First-principles data

## AcCsMgTe3 (Cmcm)
DFT (r2SCAN) results
volume: 43.3 Å³ per atom

## CNb2O (R-3m)
DFT-PBE results
formation energy per atom: -1.15 eV atom⁻¹

## Ni2ScSi5 (Cmmm)
DFT-PBE results
magnetic moment per atom: 0.00 μB per atom

## C2GdNi (Cc)
DFT (r2SCAN) results
density: 8.03 g cm⁻³
decomposition energy (negative if stable): 19 meV per atom
cohesive energy (E_coh): 6.34 eV atom⁻¹
N(EF): 0.22 per eV per atom

## V5Si3B (P63/mcm)
DFT (r2SCAN) results
volume: 11.9 Å³ per atom

## CFe7Zn (I-4m2), double counting: fixed, kelvin: 600
PBEsol+DMFT at 600 K with a fixed double counting results
magnetic-ion character at the poorer band edge in DMFT, set to 0 if gapless or if a wide band determines the gap: 0.0 %

## K3NiO2 (I4/mmm)
DFT (r2SCAN) results
volume: 21.1 Å³ per atom
expt.: K3NiO2 (P41212): volume 21.34 Å³/atom (diffraction)

## Ga4Y3 (Immm)
DFT-PBE results
volume: 22.9 Å³ per atom

## SbBrO2F6 (P2/c)
r2SCAN+D4 results
magnetic moment per atom: 0.00 μB per atom

## La2O5V (I4mm)
DFT (r2SCAN) results
magnetic moment per atom: 0.00 μB per atom

## CdO2Sr (R-3m)
r2SCANh results
volume: 20.0 Å³ per atom

## CuPt3Zr5 (P6_3/mcm)
DFT (r2SCAN) results
remark: the magnetic order is undecided
magnetic moment per atom: 0.00 μB per atom